First-principles data

Compound	Symmetry	Case	Theory	Remark	Result	lab value
Hf₂Si₂CGe₃	Amm2, no. 38	-	PBEsol	-	energy of formation 0.21 eV/atom	-
rock-salt GaP	Fm-3m	-	MS2	-	volume 16.8 Å³/atom	GaP (F-43m): volume = 20.24 Å³/atom (diffraction)
3C-carborundum	-	+2% biaxial strain in the (001) plane	HSE06@PBE	-	calculated smallest direct gap 5.683 eV	unstrained SiC (3C, F-43m): smallest direct gap = 6.0 eV (298 K)
GeSn₂	P3̄m1, no. 164	at 4.5 GPa	PW91	-	calculated band gap 0.00 eV	-
PbSi₂	C2/m, no. 12	-	PBE	doubtful	density of states within about 0.2 eV of the Fermi level 0.081 states/eV per atom	-
ordered GaP₀.₅As₀.₅	Pmn2₁, no. 31	-1% biaxial strain in the (001) plane	GFN1-xTB (tight binding)	-	volume 23.0 Å³/atom	-
MgZnO2	Pmmn	+2% biaxial strain in the (010) plane	PBEsol	-	energy relative to the unstrained cell 5.931 meV/atom; mean in-plane stress, positive in tension 4.973 GPa	-
Ti₂V₂Si₃Ge	Pm, no. 6	+2% uniaxial strain along [010]	revPBE	-	calculated band gap 0.00 eV	-
Re₂Mn₄O₉	P3̄c1, no. 165	-	PBE+U	-	energy of formation -1.93 eV/atom	-
BeZnSTe	Cm, no. 8	+1.6% biaxial strain in the (001) plane, other dimensions held	r²SCAN	-	mean distance to the nearest neighbour 2.292 Å; shortest distance from S to its first shell of neighbours 2.149 Å; longest distance from S to its first shell of neighbours 2.400 Å	-
TaRe	Cmmm	-	PBE	-	density of states within about 0.2 eV of the Fermi level 0.503 states/eV per atom; mean Fermi velocity 7.147 10⁵ m/s	-
Zn2SnGeN4	Pc	+0.75% uniaxial strain along [001]	HSE06@PBE	-	calculated smallest direct gap 1.894 eV	-
C16 Zr₂Fe	-	+1.5% uniaxial strain along [100]	PET-OMat-S (machine-learned potential)	-	lowest optical phonon at the zone centre (negative if imaginary) 84.82 cm⁻¹	-
Ge₆SSe₃Te₂	C2/m, no. 12	at 4.5 GPa	r²SCAN	-	change in volume -6.982 %	-
rock-salt PbSe	Fm-3m	-	PBEsol	-	volume 28.4 Å³/atom	volume = 28.71 Å³/atom (diffraction)
K₃SbNb₂O₉	P4/mmm, no. 123	-	SevenNet-0 (machine-learned potential)	-	lowest optical phonon at the zone centre (negative if imaginary) -192.8 cm⁻¹	-
ordered InP₀.₈As₀.₂	R3m, no. 160	+2.25% shear strain between [0001] and [1-100]	r²SCAN	-	mean distance to the nearest neighbour 2.563 Å; shortest distance from As to its first shell of neighbours 2.602 Å; longest distance from As to its first shell of neighbours 2.638 Å	-
stannic oxide (SnO₂)	I4/mmm, no. 139	-	HSE06@PBE	-	calculated smallest direct gap 3.607 eV	SnO2 (rutile, P42/mnm): band gap = 3.8 eV (powder, UV-vis-NIR diffuse reflectance)
ZnSnS₂	P4mm, no. 99	on the lattice of CdSnS2	rev-vdW-DF2	-	mean distance to the nearest neighbour 2.591 Å; mean distance from the Zn site to its 4 nearest neighbours 2.513 Å	-
MgTiO3	C2/m	+1.5% biaxial strain in the (001) plane	MACE-MPA-0+D3(BJ) (machine-learned potential)	-	lowest optical phonon at the zone centre (negative if imaginary) 101.0 cm⁻¹	-
SrRu₂HfO₆	Fm3̄m, no. 225	-	PBEsol	-	density of states within about 0.2 eV of the Fermi level 0.730 states/eV per atom; spin polarisation near the Fermi level -49.52 %; largest spin moment on one atom 0.533 μB	-
FePd	R-3m	-	PW91	-	net moment 1.58 μB/atom	FePd (disordered fcc, Fm-3m): saturation moment per atom = 1.5 μB (298 K, atomically disordered)
Mn3TeO6	R-3	-1.5% biaxial strain in the (11-20) plane	LDA+U	not the ground state	largest spin moment on one atom 4.496 μB	-
ordered ZnS₀.₆₂₅Se₀.₃₇₅	P3m1, no. 156	-	MACE-MPA-0 (machine-learned potential)	without LO-TO splitting	top optical phonon 308 cm-1	-